Computed values

With DFT-LDA, we obtain for the (11-20) surface of ordered InP0.5Sb0.5 [P3m1] (4.3 Å film) an E_vac − E_VBM of 5.41 eV.
Calculations on the (11-20) surface of RuIr [P-6m2] (8.2 Å film) with GGA-PBE yield a surface energy γ of 3.28 J m⁻².
Calculations on the (100) surface of GeTiY [P4/nmm] (10.0 Å film) with GGA-PBE (remark: doubtful: it includes the strain energy of another functional's geometry) yield a surface energy γ of 1.55 J m⁻².
Calculations on the (001) surface of CrB-type CaSi [Cmcm] (9.7 Å film) with optB88-vdW yield a WF of 3.71 eV.
With GGA-PBEsol, we obtain for the (010) surface of RuIrO4 [Cmmm] (6.3 Å film) a calculated E_gap of 0.00 eV.
With r²SCAN, we obtain for the (100) surface of Si5C [I-4m2] (3.6 Å film, hydrogen-capped) an E_vac − E_VBM of 4.46 eV.
With rVV10, we obtain for Te2W [R3m] a cell volume per atom of 26.8 A^3/atom.
Calculations on a neutral P-on-Mo antisite (P_Mo) in MoO5P [P4/n] (28-atom cell) with HSE (remark: doubtful) yield a calculated largest spacing between adjacent energy levels near the Fermi level of 2.579 eV.
Calculations on ordered Ta0.5Nb0.5N [P-6] with MACE-MPA-0 (machine-learned potential) yield an elastic constant C44 of 98.14 GPa and a largest normal-mode wavenumber at the simulation cell's Brillouin-zone center of 556.3 cm⁻¹.
With r²SCAN, we obtain for the (001) surface of NaCl-type MgSe (8.2 Å film) an E_vac − E_CBM of 3.12 eV.
Calculations on ordered PbS0.75Se0.25 [R-3m] with SevenNet-l3i5 (machine-learned potential) yield a cell volume per atom of 27.8 A^3/atom.
With GGA-PBEsol, we obtain for the neutral Li vacancy (V_Li) in ferroelectric LiNbO3 (40-atom cell) an average nearest-neighbor outward relaxation at the defect site of 0.108 Å and a maximum displacement of a host atom from its unrelaxed position of 0.138 Å.
Calculations on the (001) surface of C38-type AlGeMn (17.5 Å film) with GGA-PBE (remark: doubtful: it includes the strain energy of another functional's geometry) yield a surface energy γ of 1.20 J m⁻².
Calculations on I substituting for Br (3-fold site) in orthorhombic BaBr2 [Pnma] (1 in 16) with GGA-PBEsol yield a calculated largest spacing between adjacent energy levels near the Fermi level of 3.873 eV and a calculated occupied-unoccupied gap of 3.873 eV.
With GGA-PBEsol, we obtain for the (0001) surface of SnO2 [P3221] (6.3 Å film) a surface energy γ of 0.84 J m⁻².
With GGA-PBEsol, we obtain for Ag2AlInO16W4 [P2] a directional harmonic mean hole mass ⟨1/m_h*⟩⁻¹ of 3.957 m0 and an E_mix (ref. AgInW2O8 and AgAlW2O8, both P2/c) of 11.77 meV/atom.
With PET-OMAD-S (machine-learned potential), we obtain for In3MgNa8Pb4 [P-6m2] (remark: doubtful: the cell and its end members may not have kept one structure) an E_mix (ref. Na2MgPb and Na2InPb, both P63/mmc) of 0.782 meV/atom.
With SevenNet-0 (machine-learned potential), we obtain for NiPdSi [Amm2] (remark: doubtful: it relaxed to a cell whose proportions differ from the given one's by over 8%) a cell volume per atom of 13.2 A^3/atom.
Calculations on the (100) surface of As3GaIn2 [Imm2] (8.4 Å film) with DFT-LDA yield a surface energy γ of 0.66 J m⁻².
Calculations on the (001) surface of ordered W0.5Mo0.5 [P2_1/m] (5.1 Å film) with r²SCAN yield a D(E) averaged from about 0.2 eV below to about 0.2 eV above E_F of 0.954 states/eV per atom.
With r²SCAN, we obtain for the neutral P vacancy (V_P) in ordered AlAs0.75P0.25 [P-43m] (32-atom cell) a calculated largest spacing between adjacent energy levels near the Fermi level of 1.395 eV and a calculated occupied-unoccupied gap of 0.000 eV.
Calculations on a neutral Nb-on-Ta antisite (Nb_Ta) in Li2NbO6Ta [R3] (40-atom cell, from the pure elements) with TPSS (remark: doubtful: it includes the strain energy of another functional's geometry) yield a defect formation enthalpy ΔH_f of 0.54 eV.
With GGA-PBE, we obtain for ordered GaSb0.25As0.75 [P-43m] (remark: doubtful) a cell volume per atom of 25.5 A^3/atom.
Calculations on NiAs-type CuSn with GGA-PBEsol yield an a of 4.113 Å and a lattice constant c of 5.005 Å. Measurements on CuSn (P63/mmc) find a = 4.198, c = 5.096 Å (NiAs type).
With optB88-vdW, we obtain for a freestanding sheet of BiSbSnTe4 [R3m] (2 layers) (remark: doubtful) an E_vac − E_CBM of 4.49 eV.
With GGA-PBEsol, we obtain for the (001) surface of B20 NiSi [P2_13] (8.9 Å film) a D(E) averaged from about 0.2 eV below to about 0.2 eV above E_F of 0.312 states/eV per atom.
With DFT-LDA, we obtain for AlGa5N6 [P31m] (remark: doubtful: it includes the strain energy of another functional's geometry) a heat of formation of -0.87 eV per atom.
Calculations on the (110) surface of InN5Sc2Y2 [I4/mmm] (7.1 Å film) with GGA-PBE yield an average distance from each atom to its closest neighbor of 2.259 Å, a separation of the film's two opposite outermost atomic planes of 4.813 Å and a minimum nearest-neighbour distance of 2.181 Å.
With HSE, we obtain for the neutral Ga vacancy (V_Ga) in spinel CdGa2O4 (28-atom cell) a calculated largest spacing between adjacent energy levels near the Fermi level of 1.462 eV, a calculated occupied-unoccupied gap of 0.417 eV, a net magnetic moment of the simulation cell (spin only) of 3 μ_B and a largest atomic spin magnetic moment of 0.444 μ_B. In the lab, undoped CdGa2O4 (Fd-3m) shows a band gap of 3.5 eV (powder, diffuse reflectance).
With GGA-PBE, we obtain for the (11-20) surface of C2SiTi [R3m] (8.0 Å film) a surface energy γ of 1.91 J m⁻².
Calculations on a neutral B interstitial (B_i) in Sb2Th [Cmme] (under +1.5% of biaxial strain in the (110) plane, 24-atom cell, Sb-rich) with PET-MAD-S 1.6 (machine-learned potential) yield a defect formation enthalpy ΔH_f of 1.53 eV.
With MACE-MPA-0 (machine-learned potential), we obtain for TaSiC2 [R3m] a heat of formation of 0.05 eV per atom.